DFT results

1. GaAs (Cmc21): HSE06 V/N 23 Å^3/atom; vs experimental value: GaAs (F-43m): volume 22.59 Å³/atom (diffraction)
2. orthorhombic ThTeF$_2$ (No. 59), [001] axis strained uniaxially by -2.4%: OFR2 V/N 19 Å^3/atom
3. V2W (I4/mmm): r²SCAN V/N 14 Å^3/atom
4. hexagonal Sc$_2$SeTe (No. 194): r²SCAN V/N 23 Å^3/atom
5. rhombohedral HgInPTe (No. 160): LDA V/N 29 Å^3/atom
6. InAl2BN4 (P-42m): PBEsol V/N 10 Å^3/atom
7. cubic antiperovskite Ni$_3$CuN: LAK V/N 11 Å^3/atom
8. monoclinic Na$_2$AuCoO$_4$ (sodium gold cobalt oxide) (No. 8), -0.75% biaxial strain parallel to (100): r2SCAN+rVV10 V/N 13 Å^3/atom
9. IrGe (P213): r²SCAN V/N 15 Å^3/atom; vs experimental value: IrGe (Pnma): volume 15.37 Å³/atom (diffraction)
10. rhombohedral Sc$_2$C (scandium carbide) (No. 166): PBEsol V/N 17 Å^3/atom
11. monoclinic CuAgGa$_2$O$_4$ (copper silver gallium oxide) (No. 10): LDA V/N 11 Å^3/atom
12. rhombohedral CsRbK$_2$ZnSb$_2$ (No. 160): r²SCAN V/N 47 Å^3/atom
13. rhombohedral SrInB$_2$O$_6$ (No. 148): LDA V/N 12 Å^3/atom
14. cubic Sc$_6$Al$_2$O (scandium aluminum oxide) (No. 225): TM V/N 19 Å^3/atom
15. tetragonal intermetallic CaMg$_2$Cu$_2$ (No. 139): optB88-vdW V/N 20 Å^3/atom
16. monoclinic SnSi$_3$ (tin silicide) (No. 8): PBEsol V/N 23 Å^3/atom
17. trigonal In$_3$PAs$_2$ (No. 156): r²SCAN V/N 28 Å^3/atom
18. hexagonal ZnTe (No. 186): r2SCAN+D3(BJ) V/N 28 Å^3/atom; vs experimental value: volume 27.59 Å³/atom (diffraction)
19. rhombohedral TaO$_2$H (No. 160): SCAN+rVV10 V/N 10 Å^3/atom
20. trigonal Y$_3$PBi$_2$ (No. 164): HSE06 V/N 28 Å^3/atom
21. tetragonal YRu$_2$Zn$_2$C (yttrium ruthenium zinc carbide) (No. 123): r2SCAN+SOC V/N 15 Å^3/atom
22. cubic intermetallic HfTiNi$_4$ (No. 216): PET-OMat-S (machine-learned potential) V/N 13 Å^3/atom
23. orthorhombic Mg$_2$Be$_3$S$_4$Se (No. 44): r²SCAN V/N 18 Å^3/atom
24. monoclinic MgCdHgZnTe$_4$ (No. 6): r2SCAN+D3(BJ) V/N 33 Å^3/atom
25. tetragonal intermetallic BaPt$_2$Zn$_2$ (No. 139): optPBE-vdW V/N 22 Å^3/atom
26. cristobalite-type AlPO$_4$ (No. 82), [100] axis strained uniaxially by +2.25%: LDA V/N 14 Å^3/atom; vs experimental value: unstrained AlPO4 (P3221): volume 12.88 Å³/atom (298 K, diffraction)
27. hexagonal intermetallic SrPdAg$_4$ (No. 187), -1% biaxial strain parallel to (10$\bar{1}$0): PBEsol V/N 20 Å^3/atom
28. α-W: PET-MAD-S 1.6 (machine-learned potential) V/N 16 Å^3/atom; vs experimental value: volume 15.85 Å³/atom (298 K, diffraction)
29. tetragonal Cs$_2$CdZrO$_4$ (cesium cadmium zirconium oxide) (No. 82): r²SCAN V/N 22 Å^3/atom
30. Ti8Si5C (I-4): r2SCAN+D3(BJ) V/N 14 Å^3/atom
31. LuScTi4Co6 (I4/mmm), at 5 GPa: PBEsol V/N 13 Å^3/atom
32. tetragonal Al$_2$CS (No. 115), under 6 GPa pressure: LDA V/N 14 Å^3/atom